DFT-LDA gives Y₂NiZn(110) surface (space group P4/mmm) (d_slab = 12.1 Å) (remark: doubtful: it includes the strain energy of another functional's geometry) a surface energy per unit area of 1.26 J/m2.
DFT (PBEsol) gives Zr₃TaAl₂C₂ (space group Cm) a ΔHf of -0.70 eV/atom.
r2SCAN meta-GGA gives a film, in (112̄0) orientation, of palladium(II) selenide (roughly 11 angstroms thick) a calculated energy band gap of 0.00 eV.
PET-OMat-S (machine-learned potential) gives ordered Mg₀.₅Cd₀.₅S₀.₇₅Se₀.₂₅ (space group Cm) a ΔHf of -1.01 eV/atom.
BEEF-vdW predicts that Pd₂Bi (space group P6̄2m) has a calculated energy band gap of 0.00 eV. In the lab, Pd2Bi (B8_1, P63/mmc) shows a band gap of 0 eV (a metal, no gap).
MACE-MPA-0 (machine-learned potential) gives V₂Ti₂O₇ (space group P1̄) a bulk modulus B of 113 GPa.
r2SCAN meta-GGA predicts that the N(S) defect in KGdS₂ (space group R3̄m) (N doping level: 12.5%) (remark: doubtful: the cells may be in different spin or electronic states, so their differences needn't come from the stated change) has a calculated largest spacing between adjacent energy levels near the Fermi level of 1.556 eV and a calculated HOMO-LUMO energy gap ΔEHL of 0.303 eV. Experimentally, KGdS2 (R-3m) has a band gap of 3.76 eV (doped, band edge in photoluminescence excitation).
v2-sregTM predicts that Fe3Co2Ga (space group C2/m) has a total magnetic moment per atom of 1.84 Bohr magnetons per atom.
SevenNet-l3i5 (machine-learned potential) gives cobalt monogermanide(100) surface (space group Pnma) (d_slab = 5.4 Å) a surface energy per unit area of 1.83 J/m2.
r2SCAN+D3(BJ)-ATM+SOC gives Sc₃Se (space group Cmcm) a density of states within about 0.2 eV of the Fermi energy of 0.966 states/eV per atom.
DFT (PBEsol) predicts that YbAgGe (space group P6̄2m) has a bulk modulus B of 80 GPa.
HSE06 hybrid DFT predicts that the (100) surface of Ag5F4Br (space group I4/m) (11.7 Å film) has a calculated minimum direct band gap of 2.202 eV.